Simulation summary

- Ti8SnGeN4O2 [Imm2], -2.4% biaxial strain in the (001) plane: r2SCAN+D3(BJ) density of states within about 0.4 eV of the Fermi energy 0.479 states/eV per atom
- Hf8Co4As3P [Cm]: r2SCAN+rVV10 (remark: doubtful: it includes the strain energy of another functional's geometry) formation energy -0.8 eV per atom
- SnMoSe4 [Cm]: r2SCAN+rVV10 a 12.31 angstrom, b lattice parameter 3.519 angstrom, c-axis length 6.573 angstrom, crystallographic density Dx 6.283 g/cc, mean nearest-neighbour distance 2.574 angstrom, ∠(a, c) of the conventional cell 100.0 deg
- Eu2MnH6 [P-3m1], on the lattice of Eu2MgH6: LDA+U density of states within about 0.2 eV of the Fermi energy 0.421 states/eV per atom, spin polarization around the Fermi energy -97.06 %, maximum spin magnetic moment on a single atom 6.727 μB
- C₆H₆N₂O₂Te [P1̄], +2% biaxial strain in the (001) plane: r2SCAN+D3(BJ) electron effective mass 2.00 mₑ
- Pu2O2S [P-3m1], +2.4% uniaxial strain along [0001]: MACE-MPA-0 (machine-learned potential) softest optical mode frequency at q = 0 (negative if unstable) 70.03 cm^-1
- Pb₃SnHf₂O₉ (lead tin hafnium oxide) [P4/mmm], at 1.5 GPa: r2SCAN a 4.102 angstrom, c-axis length 12.24 angstrom, crystallographic density Dx 10.00 g/cc, mean nearest-neighbour distance 2.210 angstrom
- lanthanum diantimonide [Cmmm], on the lattice of LaBi2: PBEsol mean nearest-neighbour distance 3.215 angstrom, mean radius of the first coordination shell around the antimony site 3.487 angstrom
- KAgCl3 [R-3c], +1.6% biaxial strain in the (0001) plane, other dimensions held: r2SCAN mean nearest-neighbour distance 2.718 angstrom, minimum first-shell distance around Ag 2.563 angstrom, longest Ag–X distance (X = first-shell neighbor) 2.563 angstrom
- iron platinum [Amm2]: PET-OMat-S (machine-learned potential) formation energy -0.1 eV per atom [expt.: FePt (P4/mmm): formation enthalpy -45.9 kJ/mol, or -0.238 eV per atom (give or take 0.02)]
- Ca2PN3 [Cmce]: r2SCAN a 5.184 angstrom, b lattice parameter 10.32 angstrom, c-axis length 11.27 angstrom, crystallographic density Dx 3.374 g/cc, mean nearest-neighbour distance 1.903 angstrom [expt.: a = 5.199, b = 10.315, c = 11.283 Å (single crystal, 293 K, single-crystal X-ray diffraction, on the paper's own axes)]
- Ta-W-Ti-Nb compound TaW₂Ti₄Nb₂ [C2/m]: PBEsol softest optical mode frequency at q = 0 (negative if unstable) 91.25 cm^-1
- Zr₃C₂N [Immm]: OFR2 atomic volume 13 Å³/atom
- CdH₁₂TeO₉ [R3]: HSE06+BSE binding energy of the lowest Q = 0 exciton 1.782 eV, excitation energy of the lowest-lying bright excitonic state 4.151 eV, refractive index n at 589 nm with electron-hole interaction 1.712
- Fe-Co-Pt-Ni compound FeCo₃Pt₄Ni₆ [Pm]: PBEsol formation energy 0.0 eV per atom
- Fe-Pt-Co compound Fe₃Pt₂Co₃ [P4̄m2]: SevenNet-l3i5 (machine-learned potential) softest optical mode frequency at q = 0 (negative if unstable) -58.76 cm^-1